Within HSE06, a neutral antimony vacancy (V_Sb) in GaB4P4Sb in I-4 (periodic cell with 40 atoms) (remark: doubtful: the moment doesn't fit the electron count, so bands are partly filled on this k-mesh) is found to have a calculated largest energy gap near the Fermi level of 0.531 eV, a calculated energy separation between the highest filled and lowest empty states of 0.000 eV, a total magnetic moment per cell of 0.750 μ_B and a largest single-site spin moment (m_max) of 0.064 μ_B.
A neutral oxygen vacancy (V_O) (site 1 of 3) in barium manganite in R3m (periodic cell with 30 atoms) was studied in HSE06, where its calculated largest energy gap near the Fermi level equals 2.835 eV, its calculated energy separation between the highest filled and lowest empty states equals 2.835 eV, its total magnetic moment per cell equals 6 μ_B and its largest single-site spin moment (m_max) equals 3.258 μ_B.
Substitutional cadmium on the lithium site (Cd_Li) in SnSrLi2Se4 in I-42m (1 of 8 replaced) was studied in r2SCAN, where its calculated largest energy gap near the Fermi level equals 1.914 eV and its calculated energy separation between the highest filled and lowest empty states equals 0.000 eV.
SrCsCO3F in Amm2 was studied in AK13, where its calculated largest energy gap near the Fermi level equals 6.073 eV and its calculated energy separation between the highest filled and lowest empty states equals 6.073 eV.
Within HSE06, S substituting for Te (site 4 of 5) in Sn3Ge4Se2Te5 in Cm (20% S) is found to have a calculated largest energy gap near the Fermi level of 0.292 eV and a calculated energy separation between the highest filled and lowest empty states of 0.292 eV.
Within HSE06, a neutral zinc vacancy (V_Zn) (site 2 of 2) in Zn4Mg3O7 in Imm2 (periodic cell with 28 atoms) is found to have a calculated largest energy gap near the Fermi level of 1.879 eV, a calculated energy separation between the highest filled and lowest empty states of 0.273 eV, a total magnetic moment per cell of 2 μ_B and a largest single-site spin moment (m_max) of 0.446 μ_B.
Bi3AsSe3 in P21/m was studied in HISS, where its calculated largest energy gap near the Fermi level equals 0.898 eV and its calculated energy separation between the highest filled and lowest empty states equals 0.898 eV.
Substitutional selenium on the bromine site (Se_Br) (site 1 of 3) in InCsBr3 in P-1 (1 of 18 replaced) was studied in HSE06 (remark: doubtful), where its calculated largest energy gap near the Fermi level equals 1.278 eV.
Within r2SCAN+D4, substitutional bromine on the sulfur site (Br_S) (site 2 of 3) in AlNaP2S6 in Fdd2 (1 of 24 replaced) (remark: doubtful) is found to have a calculated largest energy gap near the Fermi level of 1.165 eV.
A neutral sulfur vacancy (V_S) (site 1 of 2) in Mg3S2Se in Cc (periodic cell with 72 atoms) was studied in r2SCAN0, where its calculated largest energy gap near the Fermi level equals 3.773 eV and its calculated energy separation between the highest filled and lowest empty states equals 3.773 eV.
Within r2SCAN, substitutional chromium on the copper site (Cr_Cu) in delafossite CuLaO2 in R-3m (1 of 8 replaced) is found to have a calculated largest energy gap near the Fermi level of 1.190 eV and a calculated energy separation between the highest filled and lowest empty states of 1.190 eV.
Substitutional cobalt on the titanium site (Co_Ti) in titanium dioxide-II in Pbcn (1 of 8 replaced) was studied in r2SCAN (remark: doubtful), where its calculated largest energy gap near the Fermi level equals 1.018 eV. Experimentally, TiO2 (Pbcn) has a band gap of 3.18 eV (powder, nanostructure, valence-loss EELS and UV-VIS diffuse reflectance).
Ag5PO4Te in P4/nmm was studied in HSE06, where its calculated largest energy gap near the Fermi level equals 1.474 eV and its calculated energy separation between the highest filled and lowest empty states equals 1.474 eV.
silica in C2/m was studied in LDA, where its calculated largest energy gap near the Fermi level equals 5.571 eV and its calculated energy separation between the highest filled and lowest empty states equals 5.571 eV. Experiment gives SiO2 (amorphous, fused silica) a band gap of 9.0 eV (298 K).
Within HSE06, substitutional oxygen on the sulfur site (O_S) in stannite-type HgCu2GeS4 (1 of 16 replaced) is found to have a calculated largest energy gap near the Fermi level of 0.909 eV and a calculated energy separation between the highest filled and lowest empty states of 0.909 eV. Experimentally, undoped HgCu2GeS4 (high-temperature orthorhombic, Pmn21) has a band gap of 1.6 eV.
A neutral B vacancy in SrZnB2O5 in C2 (27-atom cell) was studied in HSE06 (remark: doubtful), where its calculated largest energy gap near the Fermi level equals 2.587 eV.
Y substituting for Ta in wolframite-type GaTaO4 in P2/c (1 in 4) was studied in DD-r2SCANH, where its calculated largest energy gap near the Fermi level equals 4.054 eV, its calculated energy separation between the highest filled and lowest empty states equals 1.065 eV, its total magnetic moment per cell equals 2 μ_B and its largest single-site spin moment (m_max) equals 0.667 μ_B. Experiment gives undoped GaTaO4 (P2/c) a band gap of 4.61 eV (powder, diffuse reflectance).
Within HSE06, a neutral O interstitial in Sc2C3N6 in C2/m (33-atom cell) is found to have a calculated largest energy gap near the Fermi level of 3.195 eV and a calculated energy separation between the highest filled and lowest empty states of 3.195 eV.
Ni2InTaO6 in R3 was studied in r2SCAN+rVV10, where its calculated largest energy gap near the Fermi level equals 2.428 eV and its calculated energy separation between the highest filled and lowest empty states equals 2.428 eV.
Substitutional oxygen on the fluorine site (O_F) (3-fold site) in CrNa2F4 in P21/c (1 of 16 replaced) was studied in HSE06, where its calculated largest energy gap near the Fermi level equals 3.435 eV, its calculated energy separation between the highest filled and lowest empty states equals 3.435 eV, its total magnetic moment per cell equals 15 μ_B and its largest single-site spin moment (m_max) equals 3.315 μ_B.
ordered MgS0.5Se0.5 in I-42d was studied in vdW-DF-C09, where its calculated largest energy gap near the Fermi level equals 3.022 eV and its calculated energy separation between the highest filled and lowest empty states equals 3.022 eV.
ScSbO4 in P21/c was studied in revPBE0, where its calculated largest energy gap near the Fermi level equals 5.002 eV and its calculated energy separation between the highest filled and lowest empty states equals 5.002 eV.
Within MGGAC, Lu substituting for Ac in AcZnPO in R-3m (1 in 8) is found to have a calculated largest energy gap near the Fermi level of 1.660 eV and a calculated energy separation between the highest filled and lowest empty states of 1.660 eV.
Zn substituting for In (site 2 of 4) in InGaN2 in Cm (1 in 8) was studied in HSE06 (remark: doubtful: the run may have ended in a false, metastable or unconverged electronic or spin state), where its calculated largest energy gap near the Fermi level equals 1.464 eV and its calculated energy separation between the highest filled and lowest empty states equals 0.000 eV. Experimentally, In0.5Ga0.5N (alloy, wurtzite, P63mc) has a band gap of 1.75 eV (film, 295 K, optical absorption).